GGA-PBEsol predicts that cubic CsPbF3 in Pm-3m (-1.5% biaxial strain in the (001) plane) has a V/N of 21.7 Å³ per atom. In the lab, unstrained CsPbF3 (Pm-3m) shows a volume of 22.12 Å³/atom (diffraction).
MACE-MPA-0 (machine-learned potential) gives Co₂HfPt₂ in I4/mmm a V/N of 15.8 Å³ per atom.